Calculated properties

* Hg2MgZn3S6 in Cm: HSE06 computed Eg^dir 1.869 eV
* cubic boron arsenide in F-43m, -0.8% uniaxial strain along [110]: mBEEF computed Eg^dir 3.580 eV; vs observed: unstrained BAs (zinc blende, F-43m): smallest direct gap = 4.12 eV (300 K, spectroscopic ellipsometry)
* ScSb2Se2S2Br in C2/m: r²SCAN+D3(BJ) computed Eg^dir 1.649 eV
* WF3 in C2/m: r²SCAN+rVV10 computed Eg^dir 0.648 eV
* Co4P4SeS3 in R3, -1.2% biaxial strain in the (10-10) plane: HSE06 computed Eg^dir 2.297 eV
* Sc2AlN3 in P-3m1, -1.5% biaxial strain in the (0001) plane: HSEsol computed Eg^dir 2.876 eV, energy difference ΔE with respect to the unstrained lattice 8.834 meV per atom, mean biaxial stress (tension positive) -9.290 GPa
* Sr2Ga2Al2TeS7 in Cm, +2.4% uniaxial strain along [100], other dimensions held: PBEsol+D3(BJ) computed Eg^dir 2.729 eV
* Zn4SSe2Te in I-42m, -3% uniaxial strain along [001], other dimensions held: r²SCAN0+SOC computed Eg^dir 3.345 eV, energy difference ΔE with respect to the unstrained lattice 6.124 meV per atom, longitudinal stress in uniaxial tension (+) or compression (−) -2.842 GPa
* SnSi6C in P-42m, -1.2% biaxial strain in the (001) plane: HSE06 (remark: doubtful: the gap is so narrow that the bands may be crossed or inverted) computed Eg^dir 0.402 eV
* RbNbS2 in P-6m2, on the lattice of KNbS2: WC computed Eg^dir 1.225 eV
* Ca2CdO3 in P-3m1, on the lattice of Ca2MgO3: HSE06 computed Eg^dir 4.809 eV
* Al2Se5 in I4/m, +1% biaxial strain in the (001) plane, other dimensions held: HISS computed Eg^dir 2.817 eV